DFT results

orthorhombic Co₂MoTi₃Si₃ (Amm2, no. 38)
functional: r2SCAN
a: 3.446 Å
b lattice parameter: 10.77 Å
unit cell dimension c: 6.540 Å
crystal density: 6.046 g/cm3
⟨dNN⟩: 2.410 Å
minimum first-shell coordination distance d_min of Co: 2.278 Å

tetragonal NiCo₃ (I4/mmm, no. 139)
functional: r2SCAN
a: 3.507 Å
unit cell dimension c: 13.88 Å
crystal density: 9.163 g/cm3
⟨dNN⟩: 2.463 Å
minimum first-shell coordination distance d_min of Ni: 2.460 Å
maximum first-shell bond length around nickel: 2.480 Å

RuPd3Ge2Si2 (P4mm), -0.75% biaxial strain in the (001) plane
functional: PBEsol
a: 3.317 Å
unit cell dimension c: 10.38 Å
crystal density: 9.042 g/cm3
⟨dNN⟩: 2.478 Å
minimum first-shell coordination distance d_min of Pd: 2.477 Å
maximum first-shell bond length around palladium: 2.955 Å

monoclinic C₁₈H₁₆O₄S₂ (P2₁/c, no. 14)
functional: HSE06+D3
a: 12.04 Å
b lattice parameter: 8.773 Å
unit cell dimension c: 7.756 Å
crystal density: 1.477 g/cm3
⟨dNN⟩: 1.217 Å
conventional unit cell angle β: 98.32 degrees
experimental value: a = 12.164, b = 8.759, c = 7.875 Å (single crystal, 293 K, single-crystal diffraction, on the paper's own axes)

tetragonal NiFe₂Mn (P4/mmm, no. 123), biaxially strained by +0.8% in the (001) plane
functional: PBEsol
remark: doubtful
a: 2.462 Å
unit cell dimension c: 6.983 Å
crystal density: 8.840 g/cm3
⟨dNN⟩: 2.452 Å
minimum first-shell coordination distance d_min of Fe: 2.449 Å
maximum first-shell bond length around iron: 2.482 Å

monoclinic Si (elemental silicon) (C2/m, no. 12), biaxially strained by +1.2% in the (010) plane
functional: HSE06
a: 14.01 Å
b lattice parameter: 3.823 Å
unit cell dimension c: 6.406 Å
crystal density: 2.191 g/cm3
⟨dNN⟩: 2.353 Å
minimum first-shell coordination distance d_min of Si: 2.332 Å
experimental value: unstrained Si (diamond, Fd-3m): density 2.329 g/cm³ (300 K)

InAl3P2Sb2 (Cmm2)
functional: r2SCAN
a: 8.325 Å
b lattice parameter: 8.392 Å
unit cell dimension c: 5.935 Å
crystal density: 4.014 g/cm3
⟨dNN⟩: 2.501 Å

orthorhombic GeAsSe (Pnna, no. 52)
functional: r2SCAN+D3(BJ)
a: 5.083 Å
b lattice parameter: 10.18 Å
unit cell dimension c: 11.89 Å
crystal density: 4.889 g/cm3
⟨dNN⟩: 2.392 Å
minimum first-shell coordination distance d_min of Ge: 2.356 Å
experimental value: a = 5.062, b = 10.117, c = 11.687 Å (diffraction, on the paper's own axes), density 5.03 g/cm³ (X-ray density, X-ray diffraction)

orthorhombic Al₂Cu₃Pt₃ (Pmmm, no. 47)
functional: r2SCAN
a: 3.848 Å
b lattice parameter: 3.924 Å
unit cell dimension c: 7.109 Å
crystal density: 12.84 g/cm3
⟨dNN⟩: 2.606 Å

Mn2Al (I4/mmm)
functional: r2SCAN
a: 2.774 Å
unit cell dimension c: 8.801 Å
crystal density: 6.709 g/cm3
⟨dNN⟩: 2.396 Å
minimum first-shell coordination distance d_min of Al: 2.508 Å
maximum first-shell bond length around aluminum: 2.839 Å

Ag2FeCuP2O8 (P-4), +3% uniaxial strain along [001]
functional: r2SCAN
a: 5.494 Å
unit cell dimension c: 6.270 Å
crystal density: 4.607 g/cm3
⟨dNN⟩: 1.725 Å
minimum first-shell coordination distance d_min of Fe: 1.966 Å
maximum first-shell bond length around iron: 1.966 Å

A15 triniobium aluminide (Pm3̄n, no. 223)
functional: r2SCAN
a: 5.184 Å
crystal density: 7.286 g/cm3
⟨dNN⟩: 2.669 Å
minimum first-shell coordination distance d_min of Nb: 2.592 Å
maximum first-shell bond length around niobium: 3.175 Å
experimental value: a = 5.187 Å (experimental column of Table I), density 7.3 g/cm³ (A15)

tetragonal Al₂SSe₂ (I4₁md, no. 109), 4 GPa
functional: HSE06
a: 6.774 Å
unit cell dimension c: 10.63 Å
crystal density: 3.324 g/cm3
⟨dNN⟩: 2.262 Å
minimum first-shell coordination distance d_min of S: 2.192 Å
maximum first-shell bond length around sulfur: 2.192 Å

monoclinic Pt₂TiS₅Se (Cm, no. 8)
functional: r2SCAN+D3(BJ)
a: 12.79 Å
b lattice parameter: 3.521 Å
unit cell dimension c: 7.987 Å
crystal density: 6.452 g/cm3
⟨dNN⟩: 2.380 Å
conventional unit cell angle β: 104.3 degrees

Be2Zn3S5 (R3m), at 10 GPa
functional: r2SCAN
a: 3.540 Å
unit cell dimension c: 43.94 Å
crystal density: 3.911 g/cm3
⟨dNN⟩: 2.142 Å
minimum first-shell coordination distance d_min of Zn: 2.225 Å
maximum first-shell bond length around zinc: 2.245 Å

triclinic PbSnCd₂PAs₃ (P1, no. 1), biaxially strained by +3% in the (001) plane
functional: PBEsol
a: 6.251 Å
b lattice parameter: 6.292 Å
unit cell dimension c: 7.299 Å
crystal density: 5.854 g/cm3
⟨dNN⟩: 2.602 Å
minimum first-shell coordination distance d_min of Sn: 2.549 Å